First-principles data

Bi2MgMnO6 in R3 by r²SCAN+U → ΔHf -1.87 eV per atom
Bi5CuS8 in C2 by r²SCAN → ΔHf -0.40 eV per atom
EuIrP in P2_13 by r²SCAN → ΔHf -1.22 eV per atom
InPO4·H2O in P-1 by r²SCAN → ΔHf -1.86 eV per atom
bulk Janus 2H-molybdenum sulfide selenide by r²SCAN+rVV10 → ΔHf -0.87 eV per atom
Ba3Ge6O9N4 in P3 by r²SCAN → ΔHf -1.76 eV per atom
VP2O7 in P21 by r²SCAN+U → ΔHf -2.46 eV per atom
Ba3SnO5 in I4/mcm by r²SCAN → ΔHf -2.53 eV per atom
LiBF4 in P3121 by r²SCAN → ΔHf -3.17 eV per atom; vs lab value: formation enthalpy = -1843 kJ/mol, or -3.184 eV/atom (298.15 K, National Bureau of Standards critical evaluation of thermochemical measurements)
NiSc7Cl12 in R-3 by r²SCAN → ΔHf -2.09 eV per atom
Sr4Ti3Nb2O15 in R-3m by r²SCAN → ΔHf -3.30 eV per atom
TaSbO5 in C2/c by r²SCAN → ΔHf -2.26 eV per atom